formula & space group & case & experimental value & functional & remark & average volume per atom [Å³ per atom] \\
\hline
barium copper arsenide (BaCu$_6$As$_2$) & P4/mmm, #123 & - & - & DFT-r2SCAN & - & 17 \\
RuNiCu & Imm2 & +1.6% uniaxial strain along [010] & - & DFT-PBEsol & - & 12 \\
Mg-Zr-Ni compound MgZrNi$_4$ & F$\bar{4}$3m, #216 & - & - & DFT (LDA) & - & 13 \\
lead tin zinc telluride (PbSn$_2$ZnTe$_4$) & Pmm2, #25 & P = 1.5 GPa & - & DFT-PBEsol & - & 29 \\
C4 N5 Se3 & P$\bar{1}$, #2 & - & - & r²SCAN+D3(BJ) & - & 15 \\
Br1 H1 I1 Lu1 & P$\bar{3}$m1, #164 & ordered, space group P$\bar{3}$m1, 25% unlike pairs & - & rev-vdW-DF2 & - & 23 \\
Hf-Rh compound HfRh$_5$ & Cmmm, #65 & +0.5% biaxial strain parallel to (001) & - & HSE12s & - & 14 \\
SbGa5N5As & P3m1 & - & - & r²SCAN+rVV10 & - & 14 \\
In2 Ir2 Ni1 Si1 Ti3 & Ama2, #40 & - & - & DFT-PBEsol & - & 15 \\
C14H14N4O4 & P-1 & +1.5% biaxial strain in the (001) plane & unstrained C14H14N4O4 (P-1): volume = 9.93 Å³/atom (298 K, diffraction) & r²SCAN+rVV10 & - & 9 \\
C$_6$H$_{18}$Si$_2$S & C2/c, #15 & - & volume = 10.43 Å³/atom (100 K, diffraction) & PET-MAD-S 1.6+D3(BJ) (machine-learned potential) & - & 10 \\
Cd4 S2 Se1 Te1 & Amm2, #38 & -0.8% biaxial strain parallel to (100) & - & DFT-PBEsol & - & 27 \\
Ba2SrIn3Ge3H3 & R3 & - & - & DFT-PBEsol & - & 22 \\
Cu2 In2 O5 Se2 Sr3 & I4/mmm, #139 & - & - & SevenNet-l3i5 (machine-learned potential) & - & 17 \\
Hf-Ta-Fe compound HfTa$_2$Fe$_3$ & P4/mmm, #123 & - & - & DFT-r2SCAN & - & 15 \\
Cr2TaNbC4 & R-3m & R-3m order with 40% unlike pairs & - & DFT-PBEsol & - & 10 \\
magnesium selenide (MgSe) & I$\bar{4}$3m, #217 & - & - & DFT-PBEsol & - & 33 \\
lithium mercury indium sulfide (LiHg$_2$InS$_4$) & Pmn2$_1$, #31 & - & - & DFT-PBEsol & - & 24 \\
Ru-Sn compound Ru$_3$Sn$_4$ & R$\bar{3}$m, #166 & - & - & DFT-PBEsol & - & 18 \\
BaPdRhGe2 & C2 & - & - & DFT-PBEsol & - & 21 \\
IBr3 & P-1 & at 1 GPa & - & MACE-MPA-0+D3(BJ) (machine-learned potential) & - & 34 \\
Ti3Mo5 & Imm2 & - & - & DFT-HSE06 & - & 16 \\
strontium copper selenide (SrCuSe$_2$) & Cmcm, #63 & - & - & DFT-r2SCAN & - & 26 \\
W-Co-Al compound WCo$_4$Al & F$\bar{4}$3m, #216 & - & - & DFT-HSE06 & doubtful & 13 \\
Ca2 Ge2 P2 Pd1 Rh3 & C2, #5 & - & - & DFT-r2SCAN & - & 17 \\
Zr-Ti-Cu-Ag compound Zr$_4$Ti$_4$CuAg$_3$ & Cm, #8 & - & - & DFT-r2SCAN & - & 19 \\
Cd2 S1 Se1 Te3 Zn3 & Cm, #8 & ordered, space group Cm, 67% unlike pairs & - & Stillinger-Weber (force field) & - & 27 \\
FeCu2 & Fmmm & -0.75% biaxial strain in the (001) plane & - & EAM (force field) & not the ground state & 12 \\
As1 Ca4 Cs4 P1 Sb2 & Aem2, #39 & P = 4.5 GPa & - & DFT-PBEsol & - & 33 \\
ZrTe2 & P63mc & +1.2% uniaxial strain along [11-20] & - & r²SCAN+D3(BJ) & - & 32 \\
Al2 In2 P3 Sb1 & R3m, #160 & - & - & DFT-r2SCAN & - & 25 \\
Ni-Ag-Cu compound NiAgCu$_6$ & Pmm2, #25 & +1% biaxial strain parallel to (010) & - & DFT-PBEsol & - & 12 \\